Calculated properties

## ordered Al0.5In0.5P0.25As0.75 (space group C2/m, monoclinic), +3.6% biaxial strain in (001), no Poisson relaxation
SOGGA results
N(E) within ~0.2 eV of E_F: 0.429 states/eV per atom
strain energy: 27.93 meV/atom
mean biaxial stress (tension positive): 5.839 GPa

## AgAl5 (space group P2/m, monoclinic)
MS-PBEl results
V/N: 16.5 A^3/atom

## BaAg2P2 (space group I4/mmm, tetragonal)
PET-OMAD-S (machine-learned potential) results
softest optical mode frequency at q = 0 (negative if unstable): 35.22 cm^-1

## rock-salt TiN (space group Fm-3m)
r2SCAN-L results
V/N: 9.5 A^3/atom
expt.: volume = 9.51 Å³/atom (diffraction)